Computed values

Task: estimate the r²SCAN result for Ba3SrO3 (#11).
Answer: calculated density 5.07 g cm⁻³, formation energy ΔEcp relative to the most competing phases 221 meV per atom, cohesive energy (E_coh) 4.56 eV atom⁻¹ and D(EF) 0.36 per eV per atom

Q: What does r²SCAN give for Ca3PaHf3TaO14 (#166)?
A: The modulus of rigidity is 98 GPa and the tensile modulus is 244 GPa.

Q: What does r²SCAN give for NaCuSn2F10·2H2O (#1)?
A: The E_f is -2.08 eV atom⁻¹.

Task: estimate the r²SCAN result for the (101) surface of ScTi4Mn2 (I4/mmm).
Answer: work function φ 3.64 eV

Task: estimate the r2SCAN+rVV10 result for MgPtP2 (P-3m1).
Answer: magnetization M 0.00 μB/atom

Task: estimate the r²SCAN result for Ir2SnGe (Pmmn).
Answer: magnetization M 0.00 μB/atom

Task: estimate the r2SCAN+D4 result for Sb2Se2S (#166).
Answer: modulus of rigidity 21 GPa and tensile modulus 52 GPa

Task: estimate the r²SCAN result for Ti7B10C2 (#187).
Answer: magnetization M 0.00 μB/atom

Q: What does r2SCAN+U give for LiVF3 (R3c)?
A: The calculated band-gap energy is 2.69 eV.

Q: What does r²SCAN give for Mn3N (Amm2)?
A: The calculated density is 6.18 g cm⁻³, the formation energy ΔEcp relative to the most competing phases is 57 meV per atom, the cohesive energy (E_coh) is 3.94 eV atom⁻¹ and the D(EF) is 0.34 per eV per atom.

Task: estimate the r²SCAN result for LiAlBPN4 (I-4).
Answer: magnetization M 0.00 μB/atom

Q: What does GGA-PBEsol give for V3Mn2Fe (#164)?
A: The bulk modulus B is 265 GPa.

Task: estimate the r²SCAN result for YSc5N6 (C2/m).
Answer: modulus of rigidity 156 GPa and tensile modulus 373 GPa

Task: estimate the r2SCAN+D4 result for W3Se2S14 (#1).
Answer: magnetization M 0.00 μB/atom

Task: estimate the r²SCAN result for GaZrO4 (#140) (remark: the magnetic order is undecided).
Answer: largest atomic magnetic moment 0.24 Bohr magnetons, net magnetization 0.18 T, magnitude of the spin polarization at the Fermi level 100 % and energy of the lowest non-ferromagnetic order relative to the ferromagnetic state 4 meV per magnetic atom

Q: What does r²SCAN give for Mn2Ni3Ga (#164)?
A: The modulus of rigidity is 76 GPa and the tensile modulus is 196 GPa.

Q: What does r²SCAN give for Ta3N4 (#58)?
A: The calculated density is 12.37 g cm⁻³, the formation energy ΔEcp relative to the most competing phases is 77 meV per atom, the cohesive energy (E_coh) is 7.38 eV atom⁻¹ and the D(EF) is 0.41 per eV per atom.

Task: estimate the r2SCAN+U result for Mn2FeMoO6 (#1).
Answer: largest atomic magnetic moment 4.07 Bohr magnetons and net magnetization 0.63 T
As measured, Mn2FeMoO6 (R3) has an ordered moment of 3.8 μB (for Mn, 10 K, powder neutron diffraction).

Q: What does r2SCAN+rVV10 give for Y2Rh2IrAuHg2 (#47)?
A: The bulk modulus B is 143 GPa.

Task: estimate the r2SCAN+rVV10 result for Zn3HfS5 (#51).
Answer: V/N 20.0 Å³ per atom

Q: What does r²SCAN give for Li2MgTi3Sb2Te3 (P63mc)?
A: The bulk modulus B is 54 GPa.

Task: estimate the r²SCAN result for V3Fe5Zn2 (#166).
Answer: calculated band-gap energy 0.00 eV

Q: What does r²SCAN give for LaPd2O4 (#88) (remark: the magnetic order is undecided)?
A: The magnetization M is 0.07 μB/atom.

Task: estimate the HSE result for Te8O17F15 (#1).
Answer: E_f -1.33 eV atom⁻¹

Task: estimate the HSE result for Sc2Ge2NF13 (#2).
Answer: calculated band-gap energy 3.25 eV

Task: estimate the r²SCAN result for Sc2TiAl (#63) (remark: the magnetic order is undecided).
Answer: magnetization M 0.00 μB/atom

Q: What does r2SCAN0 give for KNdP4O12 (P21) (remark: 4f levels left out)?
A: The calculated band-gap energy is 8.59 eV.

Task: estimate the r²SCAN result for BaMnSbSe4 (#125).
Answer: largest atomic magnetic moment 4.18 Bohr magnetons, net magnetization 0.00 T and energy of the lowest non-ferromagnetic order relative to the ferromagnetic state -41 meV per magnetic atom

Q: What does r2SCAN+U give for BaCo3(P2O7)2 (#14)?
A: The calculated density is 4.13 g cm⁻³ and the formation energy ΔEcp relative to the most competing phases is -7 meV per atom.

Task: estimate the r²SCAN result for Y5ScFe12Os6B12 (#166).
Answer: magnetization M 0.00 μB/atom

Task: estimate the r²SCAN result for VCuSi2 (I-4m2).
Answer: E_f -0.20 eV atom⁻¹

Q: What does r2SCANh give for Be7B2C3 (#186)?
A: The V/N is 6.8 Å³ per atom.